DFT results

According to r²SCAN+D3(BJ), hafnium platinum sulfide (Hf$_2$PtS$_6$) (P$\bar{3}$m1, trigonal) ([11$\bar{2}$0] axis strained uniaxially by -2%) has a volume per atom of 20.9 Å^3/atom.
At the r2SCAN level, Cd1 Hg4 Se2 Te3 (I$\bar{4}$m2, tetragonal) shows a volume per atom of 33.0 Å^3/atom.
According to LDA, La$_2$NiSn intermetallic (R3m, rhombohedral) has a volume per atom of 23.2 Å^3/atom.
At the r2SCAN level, Al3 As1 Sb2 (P3m1, trigonal) (at 2 GPa) shows a volume per atom of 26.4 Å^3/atom.
According to r²SCAN+rVV10, indium vanadium oxide (InVO$_4$) (I4$_1$/amd, tetragonal) has a volume per atom of 12.1 Å^3/atom. Experiment gives InVO4 (Cmcm) a volume of 13.53 Å³/atom (diffraction).
According to r²SCAN+D4, silver indium aluminum selenide (Ag$_2$InAlSe$_4$) (I$\bar{4}$, tetragonal) has a volume per atom of 26.0 Å^3/atom.
At the PBEsol level, TiRu$_4$ intermetallic (I4/m, tetragonal) shows a volume per atom of 13.8 Å^3/atom.
According to PBEsol, MgCdZn3Te5 (R3m) has a volume per atom of 30.2 Å^3/atom.
At the PET-OMat-S (machine-learned potential) level, AgCu$_2$Al intermetallic (Pmm2, orthorhombic) shows a volume per atom of 14.0 Å^3/atom.
At the SevenNet-0 (machine-learned potential) level, osmium ruthenium iron phosphide (OsRuFe$_2$P$_8$) (C2/m, monoclinic) shows a volume per atom of 13.8 Å^3/atom.
According to PET-OMat-S (machine-learned potential), magnesium selenide (MgSe$_2$) (R$\bar{3}$m, rhombohedral) (ε$_{biax}$ = +2.4% in the (0001) plane) has a volume per atom of 26.4 Å^3/atom.
At the HSE06 level, corundum-type V$_2$O$_3$ shows a volume per atom of 10.1 Å^3/atom. In the lab, it shows a volume of 9.88 Å³/atom (diffraction).
At the LDA level, RhPd (R-3m) shows a volume per atom of 13.7 Å^3/atom.
At the revTPSS level, ordered SrTe$_{0.2}$Se$_{0.8}$ (I4/mmm, tetragonal) (at 1 GPa) shows a volume per atom of 31.5 Å^3/atom.
According to HSE06, manganese nickel germanide (Mn$_2$NiGe) (P4/mmm, tetragonal) has a volume per atom of 14.6 Å^3/atom.
According to HSE06, BaScSiF (P4/nmm) (-0.75% biaxial strain in the (100) plane) has a volume per atom of 24.9 Å^3/atom.
According to PBEsol, ordered Ge$_{0.125}$Si$_{0.875}$ (P$\bar{4}$m2, tetragonal) (ε$_{biax}$ = +4.5% in the (001) plane) has a volume per atom of 21.4 Å^3/atom.
At the HSE06 level, Na2TlPO4 (I-42m) shows a volume per atom of 14.8 Å^3/atom.
According to LDA+U, zinc aluminum titanium oxide (ZnAl$_2$TiO$_6$) (R3, rhombohedral) has a volume per atom of 9.1 Å^3/atom.
At the PET-OMat-S (machine-learned potential) level, monoclinic Cu$_2$GeS$_3$ (Cc, monoclinic) (ε$_{biax}$ = +0.5% in the (010) plane) shows a volume per atom of 18.9 Å^3/atom.
According to r²SCAN+D3(BJ), Pt$_4$Ag intermetallic (I4/m, tetragonal) has a volume per atom of 15.4 Å^3/atom.
At the r2SCAN level, MgCdS2 (R3m) (at 6 GPa) shows a volume per atom of 22.1 Å^3/atom.
According to PET-OMAD-S+D3(BJ) (machine-learned potential), O2 Se1 (Fdd2, orthorhombic) has a volume per atom of 13.2 Å^3/atom. Experimentally, O2 Se1 (P42/mbc) has a volume of 14.75 Å³/atom (286 K, diffraction).
According to r²SCAN+SOC, BaScPd$_2$Ga$_2$ intermetallic (P$\bar{3}$m1, trigonal) has a volume per atom of 22.1 Å^3/atom.